DFT results

carbon [R-3m, #166], 2D sheet, 3 layers by HSE06 (remark: doubtful) → vacuum work function 4.34 eV [experiment: C (graphene, P63/mmc): work function 4.31 eV (monolayer, film, 300 K, scanning Kelvin probe microscopy with gold-calibrated tip)]
rutile GeO2 [P42/mnm], (100) surface, 4.4 Å film by r²SCAN → surface energy 1.14 J/m²
CuPt-ordered AlGaAs2 [R3m], (11-20) surface, 12.2 Å film by HSE06@PBE → EA 3.87 eV
MgSc2Ga2 [P4/mbm], (100) surface, 10.8 Å film by r²SCAN → vacuum work function 3.56 eV
Li3AlGa2O6 [C2/m, #12] by MACE-MPA-0 (machine-learned potential) → cell volume per atom 8.8 Å^3/atom
δ-gallium(II) selenide [P63mc, #186], 2D sheet, 1 layer by rev-vdW-DF2 → computed smallest valence-to-conduction band gap at the same k-point 2.020 eV [experiment: GaSe (P63mc): band gap 3.5 eV (film, 1 layer, 77 K, scanning tunnelling spectroscopy)]
WS2, sheet by HSEsol → computed electronic band gap 2.30 eV
cubic trivanadium silicide by PBE (remark: doubtful) → average DOS within approximately ±0.4 eV of the Fermi level 1.177 states/eV per atom
Ge2Si [Pm, #6], O_i^×, 24-atom cell, Si-rich by PBE (remark: doubtful) → E_form -2.71 eV
magnesium thioaluminate [Pnma, #62], Hg_Al (4-fold site), 1 in 8 by PBE (remark: doubtful: it includes the strain energy of another functional's geometry) → energy of substitution 3.81 eV
Al3P2As [P3m1, #156] by PBEsol → lattice constant a 3.920 angstrom, c lattice constant 9.605 angstrom, crystal density 2.829 g/cm^3, nearest-neighbor distance averaged over all atoms 2.384 angstrom, smallest interatomic separation 2.371 angstrom
molybdenum monoarsenide(11-20) [P63/mmc, #194], 8.3 Å film by LDA → vacuum work function 4.98 eV
TaMoS4 [P-6m2], neutral Ta vacancy, 24-atom cell by optB86b-vdW → average DOS within approximately ±0.4 eV of the Fermi level 0.285 states/eV per atom
4H-cadmium(II) iodide [P63mc, #186], 2D sheet, 3 layers by r2SCAN+D4 → hole effective mass (harmonic mean over directions) 0.763 m₀
Ga2TeSe [P-3m1, #164], 2D sheet, 2 layers by PBE+D3(BJ) → nearest-neighbor distance averaged over all atoms 2.518 angstrom, thickness d from the bottommost to the topmost atom 13.08 angstrom, average interlayer distance d 8.162 angstrom
BiSbSe2Te, P substituting for Te in a sheet, 1 in 7 by HSE06 (remark: doubtful) → total spin moment m_s of the cell 1 Bohr magnetons
SiGe2N4 [I-42d, #122] by MACE-MPA-0 (machine-learned potential) → E_mix (ref. Si3N4 and Ge3N4, both I-43d) 4.955 meV/atom
Sn2S3Se(110) [Imm2, #44], 5.2 Å film by PW91 → EA 4.45 eV
rutile vanadium dioxide(001) [P42/mnm, #136], 5.7 Å film by PBE+U → net spin moment 0.33 μ_B/atom
R8 Ge [R-3], Mn substituting for Ge (site 1 of 2), under +2.4% of biaxial strain in the (0001) plane, 12.5% Mn by PBE → ⟨d⟩ from the doped site to its 4 NNs 2.449 angstrom, relative change in mean atomic volume -19.43 %
TaNb3(110) [Fm-3m, #225], 11.6 Å film by PET-OMat-S (machine-learned potential) → surface energy 2.04 J/m²
Al4AsSb3(010) [Cm, #8], 10.7 Å film by PBEsol → valence band maximum below the vacuum level 4.96 eV
Pt2Pd2GeSi [Cm, #8], Sb_Si (next to 4 Pd and 4 Pt), 1 in 6 by MACE-MPA-0 (machine-learned potential) (remark: doubtful) → energy of substitution 1.57 eV
TiTaAl2 [P2/m, #10] by PBE → average DOS within approximately ±0.4 eV of the Fermi level 0.882 states/eV per atom